Calculated properties

Calculations on RuIr₄ (space group R3̄m) with r²SCAN yield an atomic volume of 14.1 A^3/atom. Calculations on the neutral point defect V_Ti in TiAl₆ (space group C2/m) (periodic cell with 56 atoms) with r²SCAN yield an average outward breathing displacement of the defect's nearest neighbours of 0.000 Å and a largest atomic shift in the host crystal of 0.067 Å. With r²SCAN, we obtain for Sr₃NiAg (space group C2/m) a smallest interatomic separation of 2.248 Å. With PET-OMat-S (machine-learned potential), we obtain for the neutral point defect V_Rh in HfFeRhIn (space group F4̄3m) (32-atom supercell, elemental reference states) a formation enthalpy of 2.05 eV. With LDA, we obtain for a (112̄0)-oriented surface of CaZrP₂ (space group R3m) (3.8 Å thick film) (remark: doubtful: it includes the strain energy of another functional's geometry) a surface energy of 1.09 J/m². With r²SCAN, we obtain for Gd substituting for Nb in wolframite-type ScNbO4 (space group P2/c) (1 in 4) a computed maximum gap around the Fermi energy of 3.521 eV and a computed energy of the lowest unoccupied state relative to the highest occupied state of 0.000 eV. Measurements on ScNbO4 (P2/c) find an optical gap of 4.8 eV (from a fit with excitons, not a Tauc plot, at room temperature, by diffuse reflectance, on a powder). Calculations on BaAl2Te4 (space group P4/nbm) with evGW0@r2SCAN yield a computed E_gap of 2.79 eV. Calculations on In substituting for Zn (next to 2 Se and 2 Te) in Zn4SSe2Te (space group Amm2) (1 in 16) with PET-MAD-S 1.6 (machine-learned potential) yield an energy of substitution of 0.89 eV.